Simulation summary

Task: estimate the TM result for ClTeV (C2/m) (remark: doubtful: it includes the strain energy of another functional's geometry).
Answer: energy of formation -0.81 eV/atom

Task: estimate the PET-OMat-S+D3(BJ) (machine-learned potential) result for Pt3HgO6 (Cmmm).
Answer: shear modulus (Hill average) 66.10 GPa, Young's modulus (Hill average) 178.2 GPa, Poisson's ratio (Hill average) 0.348, longitudinal speed of sound in a polycrystal 4.837 km/s, transverse speed of sound in a polycrystal 2.338 km/s and elastic Debye temperature 340.7 K

Task: estimate the HSE06 result for AuCsMgTe2 (Cmme) (+1.5% (010) biaxial strain) (remark: without LO-TO splitting).
Answer: top optical phonon 277 cm-1

Task: estimate the r2SCAN+SOC result for Ta2TiSi3C6 (P3m1) (+2.4% shear strain between [0001] and [11-20]).
Answer: density of states within about 0.4 eV of the Fermi level 0.284 states/eV per atom, energy relative to the unstrained cell 1.235 meV/atom and shear stress 1.372 GPa

Task: estimate the LDA result for Ti2Sn3C5 (P3m1) (remark: doubtful: it includes the strain energy of another functional's geometry).
Answer: energy of formation 0.41 eV/atom

Task: estimate the r2SCAN result for antiperovskite OSnSr3 (uniaxial strain ε = +1.6% along [001]).
Answer: density 4.799 g/cm³, mean distance to the nearest neighbour 2.787 Å, shortest distance from O to its first shell of neighbours 2.565 Å, longest distance from O to its first shell of neighbours 2.614 Å and mean transverse strain -0.336 %
Experimentally, unstrained OSnSr3 (perovskite type, Pm-3m) has a density of 4.78 g/cm³.

Task: estimate the HSE06+D3(BJ) result for HgP2 (P63/mmc) (at 2 GPa) (remark: without LO-TO splitting).
Answer: top optical phonon 564 cm-1

Q: What does r2SCAN give for Al2TaZn (I-4m2)?
A: The resistivity from phonons at 300 K (in the basal plane) is 13.68 μΩ cm, the resistivity from phonons at 300 K (along c) is 12.28 μΩ cm, the electron-phonon coupling constant λ is 0.231 and the electrons' mean free path at 300 K is 12.64 nm.

Q: What does evGW0@r2SCAN give for FeSi2 (iron disilicide) (P42/mnm)?
A: The calculated band gap is 1.00 eV.
When FeSi2 (beta (orthorhombic), Cmce) is measured, the band gap is 0.81 eV (single crystal, 4 K, optical transmission).

Q: What does MACE-MPA-0+D3(BJ) (machine-learned potential) give for Bi2BrISe2 (Pm)?
A: The lowest optical phonon at the zone centre (negative if imaginary) is 38.21 cm⁻¹.

Task: estimate the r2SCAN result for AcBLi2S3Se (Cm).
Answer: mean electron mass 0.44 m_e

Task: estimate the r2SCAN result for monoclinic WO3 (P21/c) (+2% uniaxial strain along [010]) (remark: doubtful: the cells may differ in a second way, such as a distortion that only some of them made, so their differences needn't come from the stated change).
Answer: lowest optical phonon at the zone centre (negative if imaginary) 45.46 cm⁻¹

Task: estimate the GW (G0W0 from r2SCAN) result for Ga4SSe5 (Cm).
Answer: calculated band gap 2.07 eV

Q: What does PET-MAD-S 1.6+D3(BJ) (machine-learned potential) give for H2SSr2 (I4/mmm)?
A: The elastic constant C44 is 20.00 GPa, the Poisson's ratio (Hill average) is 0.248, the longitudinal speed of sound in a polycrystal is 4.949 km/s, the transverse speed of sound in a polycrystal is 2.863 km/s and the elastic Debye temperature is 357.8 K.

Q: What does vdW-DF3-opt1 give for AsCu2PPt2S4 (Cm) (at a pressure of 12 GPa)?
A: The volume is 15.7 Å³/atom.

Q: What does LDA give for As2B3InSb2 (C2)?
A: The volume is 18.4 Å³/atom.

Task: estimate the HSE06 result for NbO6Pb2Sn (R3m).
Answer: calculated band gap 0.00 eV

Task: estimate the GW (G0W0 from r2SCAN) result for CdIn2SeTe3 (P1).
Answer: calculated band gap 1.80 eV

Q: What does PBEsol give for Hf2IrPd (Fm-3m) (constrained to the Hf2MnPd lattice)?
A: The density of states within about 0.2 eV of the Fermi level is 0.734 states/eV per atom and the mean Fermi velocity is 5.219 10⁵ m/s.

Q: What does LDA (VWN) give for PPtSr2 (Amm2)?
A: The density of states within about 0.2 eV of the Fermi level is 0.623 states/eV per atom and the mean Fermi velocity is 2.917 10⁵ m/s.

Task: estimate the PBEsol result for CsScTe2 (Ama2).
Answer: density 3.786 g/cm³, mean distance to the nearest neighbour 3.029 Å, lattice constant a 6.979 Å, lattice constant b 14.17 Å, lattice constant c 7.682 Å and mean distance from the Sc site to its 4 nearest neighbours 2.762 Å

Task: estimate the r2SCAN result for K4CdAs2 (R-3m).
Answer: energy of formation -0.55 eV/atom

Task: estimate the HSEsol result for CoPdCu2N (P4/mmm).
Answer: largest spin moment on one atom 1.982 μB

Q: What does rVV10 give for PdGeSe4 (P2/m) (remark: without LO-TO splitting)?
A: The top optical phonon is 232 cm-1.

Task: estimate the vdW-DF3-opt2 result for RbKZn2As2 (P-3m1).
Answer: volume 26.9 Å³/atom

Q: What does HSE12s give for AsBiCd2Sb2Sn2 (C2) (constrained to the Zn2Sn2AsBiSb2 lattice)?
A: The calculated smallest direct gap is 0.290 eV.

Task: estimate the PET-OMAD-S (machine-learned potential) result for Al6CuGe2 (P-62m).
Answer: bulk modulus 78 GPa

Q: What does r2SCAN give for EuLa2O4I (P4/mmm)?
A: The volume is 20.3 Å³/atom.

Q: What does r2SCAN give for Li3Tl (Fm-3m)?
A: The lattice constant a is 6.641 Å, the density is 5.107 g/cm³, the mean distance to the nearest neighbour is 2.876 Å, the shortest distance from Tl to its first shell of neighbours is 2.876 Å and the longest distance from Tl to its first shell of neighbours is 2.876 Å.
In experiments on it, a = 6.671 Å (Fe3Al type (D0_3)).

Task: estimate the r2SCAN result for CGeSi6Sn4 (C2) (+2.4% (001) biaxial strain) (remark: without LO-TO splitting).
Answer: top optical phonon 542 cm-1

Task: estimate the r2SCAN+SOC result for Na2P2Th (P-3m1) (uniaxial strain ε = +1.5% along [0001]).
Answer: volume 24.8 Å³/atom

Q: What does CAM-B3LYP give for Cd3Mn2SeTe4 (I-4m2) (constrained to the Cd3Zn2SeTe4 lattice)?
A: The largest spin moment on one atom is 4.590 μB.